{"formula": "HfZn₁₆", "sg": "Cmcm, #63", "case": "neutral Hf monovacancy", "xc": "DFT (r2SCAN)", "change in total supercell magnetisation on introducing a vacancy [Bohr magnetons]": 0.00}
{"formula": "Au₂Ta₄N₃", "sg": "P6₃/mmc, #194", "case": "rich: N", "xc": "DFT (PBEsol)", "γ (most stable face and termination, N-rich limit) [J/m^2]": 0.81, "Φ (lowest-energy face, lowest-energy termination, N-rich limit) [eV]": 5.08}
{"formula": "SrCa₂Al₂N₄", "sg": "C2, #5", "xc": "DFT (r2SCAN)", "average volume per atom [A^3/atom]": 14}
{"formula": "A-neodymia (011̄2)", "xc": "DFT (r2SCAN)", "surface energy γ [J/m^2]": 1.1}
{"formula": "HfGe", "sg": "Pnma, #62", "case": "isolated Al solute atom", "xc": "DFT (r2SCAN)", "Al solution enthalpy [eV]": 0.09, "solution enthalpy ΔH_sol of Al at the solid solubility limit [eV]": 0.44, "volume change per Al solute atom [Å3]": 0.8, "Al–vacancy binding energy [eV]": -0.13}
{"formula": "CdIn₂Zr₂S₈", "sg": "Imm2, #44", "xc": "r2SCAN+rVV10", "density [g cm⁻³]": 4.24, "energy relative to the most stable decomposition products [meV atom⁻¹]": 54, "energy of cohesion [eV per atom]": 4.54}
{"formula": "Fr2Li11Bi3Te2", "sg": "R3m", "xc": "r2SCAN+D4", "average volume per atom [A^3/atom]": 28}
{"formula": "GeSi₇C₈ (202̄3)", "sg": "P6₃mc, #186", "xc": "DFT (r2SCAN)", "remark": "may be polar", "surface energy γ [J/m^2]": 3.4}
{"formula": "Ti₆Sn₂O", "sg": "I4/mmm, #139", "xc": "DFT (r2SCAN)", "average volume per atom [A^3/atom]": 16}
{"formula": "Zr₅Cd₄PbB₈", "sg": "P3m1, #156", "xc": "DFT (r2SCAN)", "formation energy from the elements [eV per atom]": -0.7}
{"formula": "HfTiO₄ (hafnium titanate)", "sg": "P1̄, #2", "xc": "derived from the study of a defect (r2SCAN, against HSE06's band edges), and from the study of self-trapping (r2SCAN, with the carrier's self-interaction removed)", "energy to replace an electron hole with H⁺ [eV]": -1.76}
{"formula": "Y₃AmGe₃", "sg": "R3c, #161", "xc": "DFT (r2SCAN)", "average volume per atom [A^3/atom]": 25}
{"formula": "Ga₂AlS₄ (0001)", "sg": "P3̄m1, #164", "xc": "band alignment in G0W0 (on r2SCAN's bands)", "IP (G0W0) [eV]": 8.62, "G0W0 electron affinity of the most stable surface [eV]": 5.57}
{"formula": "Si₃AsP₂", "sg": "C2/m, #12", "xc": "the study of doping limits (r2SCAN+rVV10, against HSE06's band edges)", "p-type pinning energy relative to the VBM [eV]": -0.32, "n-type Fermi-level pinning position below the conduction band edge [eV]": -0.37, "larger of the n-type and p-type doping limits [eV]": -0.32}
{"formula": "ZrTa₂Si₂C₂", "sg": "R3̄m, #166", "xc": "DFT (r2SCAN)", "density [g cm⁻³]": 9.17, "energy relative to the most stable decomposition products [meV atom⁻¹]": 206, "energy of cohesion [eV per atom]": 7.12, "density of states at the Fermi energy [per eV per atom]": 0.27}
{"formula": "BaBeTe₂", "sg": "I4̄2d, #122", "xc": "r2SCAN+rVV10", "elastic shear modulus [GPa]": 20, "Young's modulus [GPa]": 50}
{"formula": "Zr₂BN (101̄3)", "sg": "P6₃/mmc, #194", "xc": "DFT (r2SCAN)", "surface energy γ [J/m^2]": 2.3}
{"formula": "Zr₃Tl₂B₄", "sg": "P6̄m2, #187", "xc": "DFT (r2SCAN)", "density [g cm⁻³]": 8.96, "energy of cohesion [eV per atom]": 5.81, "density of states at the Fermi energy [per eV per atom]": 0.37}
{"formula": "Bi₃Ga₅O₁₂", "sg": "Ia3̄d, #230", "xc": "DFT (r2SCAN)", "remark": "with most of the surface rearranged", "weighted surface energy γ̄ (Wulff shape) [J/m^2]": 1.06, "degree of flatness of the equilibrium particle shape": 1, "Wulff shape elongation": 1, "ECS sphericity": 0.97, "formation energy of a 5 nm nanoparticle [eV per atom]": -1.680}
{"formula": "LaY₃Hf₂Ta₂N₁₀", "sg": "P1, #1", "xc": "HSEsol", "average volume per atom [A^3/atom]": 13}
{"formula": "TiTa₃Ni₁₂", "sg": "P4/mmm, #123", "xc": "r2SCAN, from the Fermi surface", "direction-averaged plasma frequency [eV]": 4.04}
{"formula": "Mg₅NbRh₄", "sg": "Cmmm, #65", "xc": "DFT (r2SCAN)", "bulk modulus [GPa]": 95}
{"formula": "Ag₆Al₁₀B", "sg": "R3m, #160", "xc": "DFT (r2SCAN)", "net magnetic moment μ [μB/atom]": 0.0}
{"formula": "Ba₂ZnHfSnO₃", "sg": "P4/nmm, #129", "xc": "DFT (r2SCAN)", "bulk modulus [GPa]": 87}
{"formula": "CuBS₂", "sg": "I4̄2d, #122", "xc": "hybrid DFT (HSE06)", "theoretical minimum direct energy gap [eV]": 2.77, "experiment": "optical gap 3.61 eV (at an unstated temperature, by diffuse reflectance, on a powder)"}
{"formula": "Sr₃Rh₈O₁₆", "sg": "Pmm2, #25", "xc": "DFT (r2SCAN)", "remark": "the magnetic order is undecided", "largest atom-resolved magnetic moment [Bohr magnetons]": 0.18, "magnetisation μ0M [T]": 0.00, "energetic preference for ferromagnetism over the lowest-lying alternative ordering [meV per magnetic atom]": -1}
{"formula": "Zn₃N₂ (trizinc dinitride)", "sg": "P3̄m1, #164", "xc": "DFT (r2SCAN)", "bulk modulus [GPa]": 115}
{"formula": "Ce₄Ir₃", "sg": "I4̄3d, #220", "xc": "DFT (r2SCAN)", "formation energy from the elements [eV per atom]": -0.8}
{"formula": "TaNi6Be", "sg": "Fm-3m", "xc": "DFT (r2SCAN)", "remark": "the magnetic order is undecided", "largest atom-resolved magnetic moment [Bohr magnetons]": 0.12, "magnetisation μ0M [T]": 0.07, "magnitude of the spin polarization at the Fermi level [%]": 72, "energetic preference for ferromagnetism over the lowest-lying alternative ordering [meV per magnetic atom]": 3}
{"formula": "TbHoIn₂O₆", "sg": "Pmc2₁, #26", "xc": "DFT (r2SCAN)", "density [g cm⁻³]": 8.36, "energy relative to the most stable decomposition products [meV atom⁻¹]": 41}
{"formula": "Hg₃ZnTe₄", "sg": "P4̄3m, #215", "xc": "r2SCAN+rVV10", "net magnetic moment μ [μB/atom]": 0.0}
{"formula": "monoclinic barium bismuth oxide (3 1 1̄)", "sg": "C2/m, #12", "xc": "DFT (r2SCAN)", "remark": "with the H2O and NH3 split", "adsorption energy difference (H₂O minus NH₃) at a metal or metalloid cation site [eV]": -0.45}